Simulation summary

Formula, Space group, Case, Method, Result, measured
CuZr2Sb3, P-4m2, +1% biaxial strain in the (001) plane, DFT-PBEsol, lattice parameter a 3.917 angstrom; c lattice constant 8.478 angstrom; crystal density 7.802 g/cm3; average nearest-neighbour interatomic distance 2.878 angstrom; shortest Zr–neighbor distance in the first coordination shell 2.932 angstrom; distance from zirconium to the furthest atom in its first coordination sphere 3.062 angstrom, unstrained CuZr2Sb3 (P-4m2): a = 3.94 Å (powder X-ray diffraction)
SmCo₃B₂, "P6/mmm, No. 191", [0001] axis strained uniaxially by -3.6%, DFT-PBEsol, lattice parameter a 5.132 angstrom; c lattice constant 2.787 angstrom; crystal density 9.111 g/cm3; average nearest-neighbour interatomic distance 2.159 angstrom; shortest Sm–neighbor distance in the first coordination shell 2.787 angstrom; distance from samarium to the furthest atom in its first coordination sphere 2.963 angstrom, unstrained SmCo3B2 (P6/mmm): a = 5.101 Å (298 K)
Y₂FeC, "Immm, No. 71", (001) plane strained biaxially by -1%, DFT-PBEsol, lattice parameter a 3.464 angstrom; b-axis length 3.596 angstrom; c lattice constant 12.78 angstrom; crystal density 5.125 g/cm3; average nearest-neighbour interatomic distance 2.098 angstrom; shortest Fe–neighbor distance in the first coordination shell 1.798 angstrom, -
BaSrCo₄O₈, "P3̄, No. 147", [0001] axis strained uniaxially by -1.5%, DFT-PBEsol, lattice parameter a 5.284 angstrom; c lattice constant 7.999 angstrom; crystal density 5.054 g/cm3; average nearest-neighbour interatomic distance 1.931 angstrom; shortest Sr–neighbor distance in the first coordination shell 2.467 angstrom; distance from strontium to the furthest atom in its first coordination sphere 2.467 angstrom, -
Ni₃CuAl₃, "R3m, No. 160", -, DFT (r2SCAN), lattice parameter a 2.672 angstrom; c lattice constant 42.27 angstrom; crystal density 6.111 g/cm3; average nearest-neighbour interatomic distance 2.472 angstrom, -
Mg₃AlB₈, "P6/mmm, No. 191", -, DFT (r2SCAN), lattice parameter a 3.045 angstrom; c lattice constant 13.76 angstrom; crystal density 2.802 g/cm3; average nearest-neighbour interatomic distance 1.986 angstrom, -
ordered Ti₀.₈Zr₀.₂Se₂, "P3̄m1, No. 164", -, r2SCAN+D3(BJ), lattice parameter a 3.592 angstrom; c lattice constant 30.19 angstrom; crystal density 5.277 g/cm3; average nearest-neighbour interatomic distance 2.578 angstrom; shortest Ti–neighbor distance in the first coordination shell 2.559 angstrom; distance from titanium to the furthest atom in its first coordination sphere 2.559 angstrom, -
Ba₂Pt₃CuSn₄, "P4̄m2, No. 115", [001] axis strained uniaxially by +3%, DFT (r2SCAN), lattice parameter a 4.703 angstrom; c lattice constant 11.00 angstrom; crystal density 9.549 g/cm3; average nearest-neighbour interatomic distance 2.889 angstrom; shortest Sn–neighbor distance in the first coordination shell 2.698 angstrom; distance from tin to the furthest atom in its first coordination sphere 2.785 angstrom, -
C₆H₄Br₂O₂S, "Pc, No. 7", (001) plane strained biaxially by -1%, r2SCAN+D3(BJ), lattice parameter a 3.926 angstrom; b-axis length 11.02 angstrom; c lattice constant 9.746 angstrom; crystal density 2.498 g/cm3; average nearest-neighbour interatomic distance 1.342 angstrom; shortest S–neighbor distance in the first coordination shell 1.724 angstrom, -
BiSe₂, "C2/m, No. 12", [010] axis strained uniaxially by -2.4%, HSE06+D3, lattice parameter a 16.80 angstrom; b-axis length 4.058 angstrom; c lattice constant 12.23 angstrom; crystal density 7.391 g/cm3; average nearest-neighbour interatomic distance 2.589 angstrom; shortest Bi–neighbor distance in the first coordination shell 2.708 angstrom, -
AlYAg₂, "Fm3̄m, No. 225", -, DFT-PBEsol, lattice parameter a 6.738 angstrom; crystal density 7.202 g/cm3; average nearest-neighbour interatomic distance 2.917 angstrom, -
Fe₃Au₈, "C2/m, No. 12", without spin polarization, DFT (r2SCAN), lattice parameter a 8.796 angstrom; b-axis length 4.061 angstrom; c lattice constant 10.11 angstrom; crystal density 16.68 g/cm3; average nearest-neighbour interatomic distance 2.630 angstrom, -
CuAuAl2Se4, I-4, at 1 GPa, hybrid DFT (HSE06), lattice parameter a 5.728 angstrom; c lattice constant 11.07 angstrom; crystal density 5.764 g/cm3; average nearest-neighbour interatomic distance 2.422 angstrom; shortest Au–neighbor distance in the first coordination shell 2.592 angstrom; distance from gold to the furthest atom in its first coordination sphere 2.592 angstrom, -
C₅₂H₄₆O₄, "P1̄, No. 2", -, HSE06+D3, lattice parameter a 8.810 angstrom; b-axis length 9.108 angstrom; c lattice constant 11.83 angstrom; crystal density 1.295 g/cm3; average nearest-neighbour interatomic distance 1.128 angstrom, "a = 8.924, b = 9.155, c = 11.963 Å (single crystal, 100 K, single-crystal X-ray diffraction, on the paper's own axes)"
BaAgNiAl₅, "C2/m, No. 12", [010] axis strained uniaxially by -0.75%, DFT (r2SCAN), lattice parameter a 8.381 angstrom; b-axis length 10.14 angstrom; c lattice constant 8.354 angstrom; crystal density 4.707 g/cm3; average nearest-neighbour interatomic distance 2.557 angstrom; shortest Ni–neighbor distance in the first coordination shell 2.300 angstrom, -
Ba₃HfMn₂O₉, "P3̄m1, No. 164", -, DFT (r2SCAN), lattice parameter a 5.626 angstrom; c lattice constant 6.905 angstrom; crystal density 7.407 g/cm3; average nearest-neighbour interatomic distance 2.112 angstrom; shortest Ba–neighbor distance in the first coordination shell 2.757 angstrom; distance from barium to the furthest atom in its first coordination sphere 2.888 angstrom, -
Hg₄Zn₂S₃Te₃, "P3m1, No. 156", under 1.5 GPa pressure, DFT (r2SCAN), lattice parameter a 4.273 angstrom; c lattice constant 20.94 angstrom; crystal density 7.082 g/cm3; average nearest-neighbour interatomic distance 2.500 angstrom; shortest S–neighbor distance in the first coordination shell 2.299 angstrom; distance from sulfur to the furthest atom in its first coordination sphere 2.603 angstrom, -
TiTa₂Ge₆, "C222, No. 21", [001] axis strained uniaxially by +2.4%, DFT (r2SCAN), lattice parameter a 4.918 angstrom; b-axis length 8.531 angstrom; c lattice constant 6.928 angstrom; crystal density 9.661 g/cm3; average nearest-neighbour interatomic distance 2.700 angstrom; shortest Ge–neighbor distance in the first coordination shell 2.692 angstrom, -
In₃Ga₄BSb₈, "P3m1, No. 156", -, DFT (r2SCAN), lattice parameter a 4.361 angstrom; c lattice constant 29.02 angstrom; crystal density 5.587 g/cm3; average nearest-neighbour interatomic distance 2.639 angstrom; shortest Sb–neighbor distance in the first coordination shell 2.321 angstrom; distance from antimony to the furthest atom in its first coordination sphere 2.829 angstrom, -
NiAs-type AlP, P63/mmc, -2.25% biaxial strain in the (11-20) plane, DFT (r2SCAN), lattice parameter a 3.549 angstrom; c lattice constant 5.588 angstrom; crystal density 3.098 g/cm3; average nearest-neighbour interatomic distance 2.471 angstrom; shortest P–neighbor distance in the first coordination shell 2.471 angstrom; distance from phosphorus to the furthest atom in its first coordination sphere 2.510 angstrom, "unstrained AlP (sphalerite, F-43m): density 2.36 g/cm³ (X-ray density)"
TiVSn2S8, P-3m1, -2.4% biaxial strain in the (0001) plane, rVV10, lattice parameter a 3.493 angstrom; c lattice constant 23.49 angstrom; crystal density 3.966 g/cm3; average nearest-neighbour interatomic distance 2.500 angstrom; shortest V–neighbor distance in the first coordination shell 2.431 angstrom; distance from vanadium to the furthest atom in its first coordination sphere 2.431 angstrom, -
C₁₀H₁₄O₄Pt, "P1̄, No. 2", -, HSE06+D3, lattice parameter a 5.790 angstrom; b-axis length 6.889 angstrom; c lattice constant 7.891 angstrom; crystal density 2.409 g/cm3; average nearest-neighbour interatomic distance 1.171 angstrom; shortest Pt–neighbor distance in the first coordination shell 1.982 angstrom, "a = 5.724, b = 7.075, c = 7.942 Å (single crystal, 200 K, single-crystal X-ray diffraction, on the paper's own axes)"
ordered Hf₀.₇₅Ti₀.₂₅O₂, "R3̄m, No. 166", under 16 GPa pressure, hybrid DFT (HSE06), lattice parameter a 3.465 angstrom; c lattice constant 33.57 angstrom; crystal density 10.15 g/cm3; average nearest-neighbour interatomic distance 2.084 angstrom; shortest O–neighbor distance in the first coordination shell 1.989 angstrom; distance from oxygen to the furthest atom in its first coordination sphere 2.437 angstrom, -
C5H10N2Te2, C2/c, at 2 GPa, r2SCAN+D3(BJ), lattice parameter a 10.18 angstrom; b-axis length 9.364 angstrom; c lattice constant 7.608 angstrom; crystal density 3.236 g/cm3; average nearest-neighbour interatomic distance 1.242 angstrom; shortest Te–neighbor distance in the first coordination shell 2.223 angstrom, -
MgGa₂GeN₄, "I4̄2m, No. 121", -, hybrid DFT (HSE06), lattice parameter a 6.463 angstrom; b-axis length 6.463 angstrom; c lattice constant 8.806 angstrom; crystal density 5.280 g/cm3; average nearest-neighbour interatomic distance 1.909 angstrom, -
fergusonite GdNbO₄, -, [010] axis strained uniaxially by -2%, DFT-PBEsol, lattice parameter a 7.080 angstrom; b-axis length 10.81 angstrom; c lattice constant 5.107 angstrom; crystal density 7.073 g/cm3; average nearest-neighbour interatomic distance 1.959 angstrom; shortest Gd–neighbor distance in the first coordination shell 2.335 angstrom, "GdNbO4 (C2/c): b = 11.09 Å (diffraction, on the paper's own axes)"
InAl4AsPSb3, Cm, -, DFT (r2SCAN), lattice parameter a 14.01 angstrom; b-axis length 4.245 angstrom; c lattice constant 10.42 angstrom; crystal density 4.270 g/cm3; average nearest-neighbour interatomic distance 2.537 angstrom; cell angle beta (conventional cell) 119.4 °, -
BaZrO₃, "I4/mcm, No. 140", -, hybrid DFT (HSE06), lattice parameter a 5.927 angstrom; c lattice constant 8.386 angstrom; crystal density 6.235 g/cm3; average nearest-neighbour interatomic distance 2.260 angstrom, "BaZrO3 (cubic perovskite, Pm-3m): density 6.24 g/cm³"
AlGa₃Ge₄O₁₄, "P1, No. 1", -, DFT-PBEsol, lattice parameter a 5.352 angstrom; b-axis length 5.391 angstrom; c lattice constant 9.834 angstrom; crystal density 4.741 g/cm3; average nearest-neighbour interatomic distance 1.759 angstrom, -
RhAgNiAl5, P3m1, -, DFT (r2SCAN), lattice parameter a 4.196 angstrom; c lattice constant 7.910 angstrom; crystal density 5.566 g/cm3; average nearest-neighbour interatomic distance 2.489 angstrom; shortest Ni–neighbor distance in the first coordination shell 2.514 angstrom; distance from nickel to the furthest atom in its first coordination sphere 3.122 angstrom, -
SrGd₂Sc₂O₇, "I4/mmm, No. 139", -, PBE+U, lattice parameter a 4.052 angstrom; c lattice constant 20.36 angstrom, -
AgZnIn₂, "R3̄m, No. 166", (0001) plane strained biaxially by +1.2%, DFT (r2SCAN), lattice parameter a 3.327 angstrom; c lattice constant 26.17 angstrom; crystal density 8.002 g/cm3; average nearest-neighbour interatomic distance 2.897 angstrom; shortest Ag–neighbor distance in the first coordination shell 2.925 angstrom; distance from silver to the furthest atom in its first coordination sphere 3.327 angstrom, -